Computed values

Experiment gives CuHgIS (Pna21) a volume of 26.11 Å³/atom (diffraction). With r2SCAN+rVV10, we obtain for CuHgIS in #33 a volume of 25.8 A^3/atom.
With DFT-r2SCAN, we obtain for Ag2O4SiZn in #7 an electron band mass of 0.36 mₑ.
Calculations on K2PbCr2O8 in R-3m with DFT-r2SCAN yield a formation energy per atom of -1.99 eV/atom.
With r2SCAN+rVV10, we obtain for CsPdSe2 in #12 a magnetic moment per atom of 0.00 Bohr magnetons per atom.
With r2SCAN+rVV10, we obtain for Ca3MgPt2 in #11 a volume of 23.4 A^3/atom.
With r2SCAN+rVV10, we obtain for ordered Ga0.5Al0.5F3 in #12 (remark: without LO-TO splitting) a highest-frequency Γ mode without LO–TO splitting of 677 1/cm.
With DFT-r2SCAN, we obtain for Ag3Pb2Mg2F11 in P-1 (remark: without LO-TO splitting) a highest-frequency Γ mode without LO–TO splitting of 523 1/cm.
With r2SCAN+rVV10, we obtain for InScTe2 in #166 a ρ of 5.72 g/cm^3, an E_compound − E_competing phases of 21 meV per atom, an E_coh per atom of 3.96 eV/atom and a DOS(EF) of 0.13 per eV per atom.
With r2SCAN+rVV10, we obtain for In3Pb in Pm-3m a formation energy per atom of 0.02 eV/atom.
With DFT-r2SCAN, we obtain for MoNiP8 in #163 a magnetic moment per atom of 0.00 Bohr magnetons per atom.
With DFT-PBEsol, we obtain for Ge2LiMg2Pt2 in #115 a magnetic moment per atom of 0.00 Bohr magnetons per atom.
With DFT-r2SCAN, we obtain for F6InLu in #148 a ρ of 4.88 g/cm^3, an E_compound − E_competing phases of 39 meV per atom and an E_coh per atom of 5.06 eV/atom.
Calculations on CaScSi3Y3 in #188 with DFT-r2SCAN yield a magnetic moment per atom of 0.00 Bohr magnetons per atom.
Calculations on CrI6InRb2 in #2 with DFT-r2SCAN yield a ρ of 4.39 g/cm^3, an E_compound − E_competing phases of 38 meV per atom and an E_coh per atom of 2.53 eV/atom.
With r2SCAN+rVV10, we obtain for Ba4Bi2O in #107 a volume of 37.1 A^3/atom.
Calculations on Br3Rb in #123 with r2SCAN+rVV10 yield a theoretical band gap of 1.87 eV.